Q: What does HSE06 give for Fe(SCN)2 (C2/m)?
A: The calculated minimum direct band gap is 3.35 eV.

Q: What does r2SCANh give for Ag2VCO2F6 (P-1)?
A: The calculated minimum direct band gap is 2.40 eV and the mass per unit volume is 3.75 g/cm³.

Task: estimate the HSE06 result for TiGeO3 (R-3).
Answer: calculated minimum direct band gap 2.40 eV

Task: estimate the HSE06 result for Na3Si3N5 (Cm).
Answer: calculated minimum direct band gap 4.06 eV, mass per unit volume 2.94 g/cm³ and energy relative to competing phases 71 meV per atom

Q: What does HSE06 give for BeB2 (F-43m)?
A: The calculated minimum direct band gap is 1.74 eV.

Task: estimate the HSE06 result for BiPO4 (I4_1/a).
Answer: calculated minimum direct band gap 5.07 eV and calculated E_g^SOC 4.11 eV
Measurements on BiPO4 (P21/c) find a band gap of 3.92 eV (powder, diffuse reflectance).

Task: estimate the HSE06 result for CuFeO2 (Pnma).
Answer: calculated minimum direct band gap 3.01 eV, mass per unit volume 4.69 g/cm³ and energy relative to competing phases 52 meV per atom
As measured, CuFeO2 (delafossite, R-3m) has a density of 5.41 g/cm³.

Task: estimate the HSEsol result for RbK2NbSe4 (I-42m).
Answer: calculated minimum direct band gap 2.48 eV and mass per unit volume 3.63 g/cm³

Task: estimate the r²SCAN result for CuIn2GeO6 (Pna21).
Answer: calculated minimum direct band gap 0.24 eV

Q: What does r2SCANh give for Ca2RuH6 (Fm-3m)?
A: The calculated minimum direct band gap is 3.67 eV, the mass per unit volume is 3.36 g/cm³ and the energy relative to competing phases is -285 meV per atom.
Experiment gives it a density of 3.32 g/cm³ (fluorite-type metal lattice).

Task: estimate the HSE06 result for Cs3LiGe4 (Pnma).
Answer: calculated minimum direct band gap 1.62 eV and calculated E_g^SOC 1.62 eV

Q: What does HSE06 give for Ac2NI3 (Pbcn)?
A: The calculated minimum direct band gap is 3.49 eV.

Q: What does r2SCAN+U give for ZrV2O6 (Pnma)?
A: The calculated minimum direct band gap is 0.84 eV.

Q: What does r²SCAN give for Ca2ZrO4 (Cmmm) (spin polarisation off)?
A: The calculated minimum direct band gap is 4.62 eV.

Task: estimate the r2SCAN+rVV10 result for Tl2Hg3Te4 (Pmc2_1).
Answer: calculated minimum direct band gap 0.54 eV
In experiments on Tl2Hg3Te4 (C2/c), the optical gap is 0.9 eV (at an unstated temperature).

Task: estimate the r²SCAN result for Mg2BeO3 (Cmc2_1).
Answer: calculated minimum direct band gap 5.76 eV

Q: What does r2SCAN+rVV10 give for orthorhombic InS?
A: The calculated minimum direct band gap is 2.01 eV.
As measured, it has a smallest direct gap of 2.44 eV (single crystal, 300 K, optical measurements).

Task: estimate the HSE06 result for Na2MgSc2Te5 (P3m1).
Answer: calculated minimum direct band gap 2.22 eV and calculated E_g^SOC 1.26 eV

Q: What does PBE0 give for SiO2 (I-42d)?
A: The calculated minimum direct band gap is 8.30 eV, the mass per unit volume is 1.81 g/cm³ and the energy relative to competing phases is 33 meV per atom.
Experimentally, SiO2 (P42/mnm) has an optical gap of 8.75 eV (single crystal, 290 K, optical absorption threshold). Experimentally, SiO2 (α-moganite, C2/c) has a density of 2.59 g/cm³.

Task: estimate the r2SCAN+rVV10 result for Zr2OSe3 (C2/m).
Answer: calculated minimum direct band gap 0.96 eV

Task: estimate the r2SCAN+U result for NiIn3O6 (Pa-3).
Answer: calculated minimum direct band gap 1.27 eV

Task: estimate the HSE06 result for FeInO3 (R3m).
Answer: calculated minimum direct band gap 3.03 eV, mass per unit volume 6.19 g/cm³ and energy relative to competing phases 21 meV per atom

Task: estimate the r²SCAN result for Cs5KAsI3 (P2_1/c).
Answer: calculated minimum direct band gap 0.40 eV

Task: estimate the r2SCAN+rVV10 result for Bi2MnHfS6 (C2/m).
Answer: calculated minimum direct band gap 1.15 eV